Simulation summary

compound  space group  system  method  volume per atom [Å3/atom]  lab value
Ti2ZrS4Se2  P3m1, no. 156  +1% biaxial strain in the (0001) plane  LDA  19.6  -
Pd7Cd  Fm-3m, no. 225  +2.4% uniaxial strain along [110]  r2SCAN+D3(BJ)  15.2  -
ordered CdS0.4Se0.6  R3m, no. 160  -  TM  27.1  -
K2CaIBr3  Cm  +2% uniaxial strain along [010]  MACE-MPA-0 (machine-learned potential)  36.9  -
SrCaLa4C2Sn2  I4/mmm  -  PET-OMAD-S (machine-learned potential)  27.1  -
Zn2AuCu  P4/mmm, no. 123  -  PBEsol  13.8  Zn2AuCu (Fm-3m): volume 14.38 Å³/atom (diffraction)
Ag2HgSiS3Se  Cm, no. 8  -  r2SCAN  23.1  -
Hf2ZrSSe5  Cm, no. 8  -  MACE-MPA-0+D3(BJ) (machine-learned potential)  23.6  -
RbLiWO4  I-4, no. 82  -  PET-OMAD-S (machine-learned potential)  18.5  -
MgBe2SeS2  Cc, no. 9  +2.4% uniaxial strain along [001]  PBEsol  17.8  -
9R-barium ruthenate  -  -0.8% uniaxial strain along [0001]  HSE06  13.5  unstrained BaRuO3 (R-3m): volume 13.78 Å³/atom (diffraction)
ZrRu2Si  Fm-3m, no. 225  -  r2SCAN  14.8  -